Computed values

DFT-PBEsol predicts that α-B3NdO6 has a lattice parameter a of 9.738 Å, a length of lattice vector b of 8.033 Å and a c of 6.334 Å. When B3NdO6 (C2/c) is measured, a = 9.832, b = 8.093, c = 6.377 Å (single crystal, single-crystal X-ray diffraction, on the paper's own axes).
DFT-HSE06 gives CaF4Pd (space group I4/mcm) (remark: doubtful) a calculated width of the largest electronic gap close to EF of 3.394 eV.
HSE12s predicts that the (100) surface of α-VIr (space group Cmmm) (8.6 Å film) has a calculated energy band gap of 0.00 eV.
DFT-HSE06 predicts that Cr4Mo(101) surface (space group I4/m) (10.6 Å thick film) has an electron work function of 4.02 eV.
GFN1-xTB (tight binding) predicts that Pt2S2Se4Ti (space group P-3m1) (remark: doubtful: it relaxed to a cell whose proportions differ from the given one's by over 8%) has a density of states N(E) averaged over approximately EF ± 0.4 eV of 1.014 states/eV per atom.
HSE06+D3 predicts that HfS3Se3Ti2 (space group Cm) has a density of 5.118 g/cm3, a mean NN distance of 2.467 Å, a lattice parameter a of 18.35 Å, a length of lattice vector b of 3.540 Å, a c of 6.065 Å and a conventional unit cell angle β of 90.11 degrees.
PBEsol+D3(BJ) predicts that a substitutional arsenic impurity at the germanium site in LiNbO3-type GeO3Zn (space group R3c) (1-in-8 replacement) has a total spin moment ms of the cell of 0.925 μB and a largest atomic spin magnetic moment of 0.201 μB.
SCAN+rVV10 gives MgPdSi2Sr (space group I-4m2) a density of states N(E) averaged over approximately EF ± 0.4 eV of 0.327 states/eV per atom.
DFT-r2SCAN predicts that BaFe2Si2 (space group I4/mmm) has a volume per atom of 19.1 A^3/atom.
DFT-PBEsol predicts that In4N8Sc3Y (space group R3m) has a formation enthalpy of -0.90 eV atom⁻¹.
TM predicts that LaP2PdRh (space group P4/nmm) (remark: doubtful: it includes the strain energy of another functional's geometry) has a formation enthalpy of -1.14 eV atom⁻¹.
DFT-r2SCAN gives NbMo2Pt (space group P42/mmc) a density of states N(E) averaged over approximately EF ± 0.4 eV of 1.077 states/eV per atom.